1. LaCuAl4Ge2 (R-3m): DFT (PBEsol) volume 19 A^3/atom
2. CuF6Rb (R-3, rhombohedral): PET-MAD-S 1.6+D3(BJ) (machine-learned potential) volume 14 A^3/atom
3. CCoLa2Li (P4/mmm, tetragonal): r2SCAN+rVV10 volume 21 A^3/atom
4. Sc4Se5Te (C2, monoclinic): DFT (r2SCAN) volume 25 A^3/atom
5. Au12In3Sn (P4/mmm, tetragonal): DFT (PBEsol) volume 18 A^3/atom
6. BaNbO6PbTa (F-43m, cubic): DFT (PBEsol) volume 13 A^3/atom
7. B2 LaP: DFT (PBEsol) volume 23 A^3/atom; vs measured: LaP (Fm-3m): volume = 27.18 Å³/atom (diffraction)
8. Co3N (P6_322, hexagonal), -0.8% biaxial strain parallel to (10-10): DFT (r2SCAN) (remark: doubtful) volume 9 A^3/atom
9. Hf2Ni3Pt3 (Pmmm, orthorhombic): MACE-MPA-0 (machine-learned potential) volume 15 A^3/atom
10. C14H14Cl2N2OZn (P-1, triclinic): rVV10 volume 11 A^3/atom; vs measured: volume = 11.29 Å³/atom (293 K, diffraction)
11. GaTiZnZr (I-4m2, tetragonal), -2.4% biaxial strain parallel to (001): DFT (PBEsol) volume 16 A^3/atom
12. CdSe3Sn3Te (Amm2, orthorhombic): DFT (r2SCAN) volume 28 A^3/atom
13. RuAl2 (I4/mmm), +1.5% biaxial strain in the (100) plane: DFT (r2SCAN) volume 14 A^3/atom
14. C6Cl4O6Ru2 (C2/m, monoclinic), under an applied pressure of 2 GPa: r2SCAN+rVV10 volume 16 A^3/atom
15. Mo6NbTa5 (Immm, orthorhombic), -1.5% biaxial strain parallel to (100): DFT (r2SCAN) volume 16 A^3/atom
16. Ag3Cr (I4/mmm, tetragonal): DFT (LDA) volume 16 A^3/atom
17. Pt3Ru4 (Imm2, orthorhombic): PET-OMat-S (machine-learned potential) volume 15 A^3/atom
18. Al4Co5Mn (P4/mmm, tetragonal), under an applied pressure of 5 GPa: MACE-MPA-0 (machine-learned potential) volume 11 A^3/atom
19. NiWO4 (P2/c), at 8 GPa: PET-OMat-S (machine-learned potential) volume 11 A^3/atom; vs measured: NiWO4 (P2/c) at ambient pressure: volume = 10.65 Å³/atom (diffraction)
20. COTe (R3m, rhombohedral), under an applied pressure of 0.5 GPa: r2SCAN+D3(BJ) volume 26 A^3/atom
21. Ag2CaSi2 (I4/mmm, tetragonal), +1.2% biaxial strain parallel to (100): DFT (r2SCAN) volume 19 A^3/atom
22. CdHg3Te4 (I-42m, tetragonal), -2% biaxial strain parallel to (100): Stillinger-Weber (force field) volume 33 A^3/atom
23. PtSbSe (Pmn2_1, orthorhombic): DFT (LDA) volume 22 A^3/atom
24. η2-AlCu: DFT (r2SCAN) volume 14 A^3/atom; vs measured: volume = 14.03 Å³/atom (diffraction)